Simulation summary

ZrSnTeS3, P substituting for S (site 1 of 3) in a sheet, 1 in 18
functional: r²SCAN
a: 3.671 angstrom
b-axis lattice constant: 6.684 angstrom
vertical distance between the top and bottom atoms: 3.576 angstrom
⟨dNN⟩ (dopant site, 3-fold coordination): 2.540 angstrom
relative change in area per atom: -0.507 %

orthorhombic BiIn2Te [Cmcm], (010) slab, thickness t = 8.9 Å
functional: SG4
work function φ: 4.53 eV

monoclinic LuCl2Br [C2/m]
functional: PET-MAD-S 1.6+D3(BJ) (machine-learned potential)
formation energy from the elements: -2.52 eV per atom

orthorhombic Zn5Pd [Amm2], (010) slab, thickness t = 5.6 Å
functional: r²SCAN
work function φ: 4.38 eV

triclinic Sn8Ge2S9Se [P1], neutral tin on the germanium site (next to 5 S and 1 Se), pure-element reservoirs, 40-atom supercell
functional: MS-B86bl
remark: doubtful: it includes the strain energy of another functional's geometry
ΔEf: -0.23 eV

rhombohedral CaRbCl3 [R3c], neutral rubidium on the calcium site, pure-element reservoirs, 40-atom supercell
functional: HSE
remark: doubtful: it includes the strain energy of another functional's geometry
ΔEf: 5.96 eV

tetragonal scheelite VBiO4, nickel replacing bismuth, 1 in every 4 substituted
functional: GGA-PBEsol
remark: doubtful: the moment doesn't fit the electron count, so bands are partly filled on this k-mesh
net μ_spin per cell: 2.728 μ_B
maximum spin magnetic moment on a single atom: 1.616 μ_B

monoclinic Al2Ga3N2As3 [Cm], neutral arsenic self-interstitial, 40-atom supercell
functional: GGA-PBEsol
remark: doubtful: the moment doesn't fit the electron count, so bands are partly filled on this k-mesh
calculated occupied-unoccupied gap: 0.000 eV

MgLa2 [P4/mmm], (110) surface, 5.3 Å film
functional: HSE
remark: doubtful: it includes the strain energy of another functional's geometry
surface energy γ: 0.76 J/m²

SrRuPb2O6 [P21/c], (001) surface, 12.4 Å film
functional: vdW-DF-cx
remark: doubtful: it includes the strain energy of another functional's geometry
surface energy γ: 0.86 J/m²

MnAl [Pm-3m], Ge substituting for Mn, 1 in 16
functional: PBEsol+DMFT
largest lasting magnetic moment of any d shell in the paramagnetic regime: 2.567 μ_B
largest unscreened (instantaneous) d-shell local moment: 2.939 μ_B

B4 MgSe, iridium replacing magnesium, 2.78% Ir doping
functional: PBE0
calculated maximum bandgap in the neighbourhood of the Fermi energy: 2.910 eV
calculated occupied-unoccupied gap: 2.910 eV
net μ_spin per cell: 3 μ_B
maximum spin magnetic moment on a single atom: 1.925 μ_B
lab value: undoped MgSe (zinc blende, F-43m): band gap 4.05 eV (300 K)

hexagonal HoH3O3
functional: r²SCAN
magnetic moment per atom: 0.57 μB/atom
lab value: net moment 1.09 μB/atom (along c, by magnetisation measurements, on a single crystal)

orthorhombic LiH2AsOF6 [Imma], magnesium replacing lithium, 1 in every 4 substituted
functional: DD-RSH-CAM
calculated occupied-unoccupied gap: 5.574 eV
net μ_spin per cell: 1 μ_B
maximum spin magnetic moment on a single atom: 0.271 μ_B

tetragonal RhCaSb2 [P4/nmm], (100) slab, thickness t = 6.5 Å
functional: r²SCAN
remark: doubtful
density of states N(E) averaged over approximately EF ± 0.2 eV: 0.718 states/eV per atom

Ta2NbW5 [I4/mmm], (100) surface, 4.5 Å film
functional: GGA-PBEsol
density of states N(E) averaged over approximately EF ± 0.2 eV: 1.261 states/eV per atom

monoclinic YLuO4 [Cm]
functional: r2SCAN+D3(BJ)-ATM
formation energy from the elements: -3.26 eV per atom

tetragonal AlZr2Sc [P4/mmm], hafnium replacing zirconium, 25% Hf doping
functional: rev-vdW-DF2
density of states N(E) averaged over approximately EF ± 0.4 eV: 0.956 states/eV per atom

orthorhombic Ni5PdFe2Mn2 [Pmmm]
functional: SevenNet-l3i5 (machine-learned potential)
ΘD (elastic): 342.2 K

monoclinic TeSe2 [C2/m], sheet, 1-layer
functional: rVV10
reciprocal of the direction-averaged inverse hole effective mass: 0.574 m_e

triclinic CsPH [P1], potassium replacing cesium (10-fold site), 1 in every 12 substituted
functional: HSE
calculated maximum bandgap in the neighbourhood of the Fermi energy: 2.698 eV
calculated occupied-unoccupied gap: 2.698 eV

MnPdTe4 [C2/m], (010) surface, 4.0 Å film
functional: HSE
magnetic moment per atom: 0.83 μB/atom

orthorhombic Ag2O3 [Fdd2], (110) slab, thickness t = 16.2 Å
functional: HSE
CBM depth below vacuum: 6.13 eV

rhombohedral InScS2 [R-3m]
functional: r²SCAN
mean atomic volume: 22.7 Å^3/atom